Simulation summary

When GdScO3 [P3m1] is calculated with MACE-MPA-0+D3(BJ) (machine-learned potential), the enthalpy of formation is -3.64 eV per atom. We ran r²SCAN on LiF [Fm-3m] (at 10 GPa) and found that its melting temperature is 1886 K. When LiF (Fm-3m) at ambient pressure is measured, the melting point is 1140 K. We ran PBEsol on beta-beryllium oxide and found that its lowest zone-centre optic mode frequency (negative when imaginary) is 181.3 cm^-1 and its mean clamped-ion dielectric constant is 3.045. In the lab, BeO (P63mc) shows an electronic permittivity of 3 (optical dielectric constant). We ran PBE on LaO6RbSrTe [F-43m, no. 216] (+0.8% isotropic strain within the (111) plane) (remark: doubtful: the cells may differ in a second way, such as a distortion that only some of them made, so their differences needn't come from the stated change) and found that its E_strained − E_unstrained is -2.113 meV atom⁻¹ and its direction-averaged in-plane stress σ_ip (positive for tension) is 0.070 GPa. When Co2NiRu2Si10 [Cm, no. 8] (+3% isotropic strain within the (001) plane) is calculated with BLYP, the density of states within about 0.4 eV of the Fermi energy is 0.378 states/eV per atom. When Fe6Ni5Pt [P4/mmm, no. 123] (+1.6% [110] uniaxial strain) is calculated with PBE, the lattice constant a is 2.583 Å, the lattice parameter c is 21.38 Å, the density is 9.591 g/cm3, the average nearest-neighbor distance is 2.513 Å, the shortest bond length from Ni to its first coordination sphere is 2.506 Å and the longest center-to-vertex distance in the Ni coordination polyhedron is 2.583 Å. We ran LDA on Au3Co3Fe2 [P4mm, no. 99] and found that its magnetic moment per atom is 1.30 Bohr magnetons per atom. When GaNb3 [Pm-3n, no. 223] (lattice fixed to that of V3Ga) is calculated with BLYP, the computed bandgap energy is 0.00 eV. When unstrained GaNb3 (A15, Pm-3n) is measured, the band gap is 0 eV (a metal, no gap). We ran PBEsol on CuMnO2 [P-1, no. 2] (+1.5% isotropic strain within the (001) plane) and found that its longest center-to-vertex distance in the Mn coordination polyhedron is 1.935 Å and its ε_⊥ (normal to the (001) plane) is -0.842 %. When Co6Ge3Si3Zr [P-6m2, no. 187] is calculated with PET-OMat-S (machine-learned potential), the volume per atom is 12.6 Å^3/atom. We ran HSE06 on Br6Cs3Y [Fm-3m, no. 225] and found that its computed bandgap energy is 5.14 eV. When O7TaY3 [C2221, no. 20] is calculated with PBEsol, the volume per atom is 13.1 Å^3/atom. In the lab, O7TaY3 (C2221) shows a volume of 13.17 Å³/atom (diffraction).